| compound | symmetry | system | theory | remark | highest optical phonon frequency at Γ [cm^-1] | measured |
|---|---|---|---|---|---|---|
| La2ScInN | P4/mmm | - | PBEsol | without LO-TO splitting | 351 | - |
| Cr3Nb7 | C2/m | - | PBEsol | without LO-TO splitting | 262 | - |
| V2AlC | R-3m, no. 166 | - | PET-OMat-S (machine-learned potential) | without LO-TO splitting | 693 | - |
| BaFeCoP2O8 | R3 | - | CHGNet 0.3.0 (machine-learned potential) | without LO-TO splitting | 1031 | - |
| Ti5Mo6Cu | Immm, no. 71 | - | PBEsol | without LO-TO splitting | 292 | - |
| Fe6IrGa | R-3m, no. 166 | - | PBEsol | without LO-TO splitting | 272 | - |
| ZrTaN2 | Pmma, no. 51 | - | HSE06 | without LO-TO splitting | 675 | - |
| Sn2NbS6 | - | 2D sheet | PBEsol | without LO-TO splitting | 334 | - |
| K2YAsO4 | P2/m, no. 10 | - | MACE-MPA-0 (machine-learned potential) | without LO-TO splitting | 477 | - |
| C7H6N4Se3 | P-1, no. 2 | - | rVV10 | without LO-TO splitting | 3086 | - |
| BaPbTi2O6 | Amm2, no. 38 | - | PBEsol | without LO-TO splitting | 682 | - |
| 2H-SiC | P63mc | started as wurtzite | r²SCAN | without LO-TO splitting | 847 | SiC (3-layer polytype, F-43m): highest zone-centre phonon = 795 cm⁻¹ (Raman) |
| Pd2Pt6Ga | Imm2, no. 44 | - | PET-MAD-S 1.6 (machine-learned potential) | without LO-TO splitting | 204 | - |
| Ag2Cu4Ni3Sn3 | P3m1, no. 156 | - | PET-OMat-S (machine-learned potential) | without LO-TO splitting | 203 | - |
| Li2MoSe4 | Fd-3m, no. 227 | - | PET-OMAD-S (machine-learned potential) | without LO-TO splitting | 389 | - |
| gray As | R-3m, no. 166 | -1.2% (0001) biaxial strain | LDA | without LO-TO splitting | 237 | unstrained As (R-3m): highest zone-centre phonon = 255.7 cm⁻¹ (single crystal, Raman scattering at room temperature) |
| In2B2NAs3 | Amm2, no. 38 | - | HSE06 | doubtful: it relaxed to a cell whose proportions differ from the given one's by over 8%; without LO-TO splitting | 1110 | - |
| Fe6Al2N | P4/mmm | - | PET-OMat-S (machine-learned potential) | without LO-TO splitting | 555 | - |
| FeCo2Pt4Ni | P2/m, no. 10 | - | EAM (force field) | without LO-TO splitting | 244 | - |
| AgC5N6H3 | P2_1/c, no. 14 | uniaxial [001] strain of +2.4%, laterally clamped | PBEsol | without LO-TO splitting | 3070 | - |
| TiTa2Al2 | P4/mbm, no. 127 | - | HSE12 | without LO-TO splitting | 487 | - |
| CdIn2GeSb4 | I-42m, no. 121 | - | MACE-MPA-0 (machine-learned potential) | without LO-TO splitting | 193 | - |
| Lu5SbBi4 | I4/m, no. 87 | - | MACE-MPA-0 (machine-learned potential) | without LO-TO splitting | 134 | - |
| IrPd | I4_1/amd, no. 141 | - | PBEsol | without LO-TO splitting | 241 | - |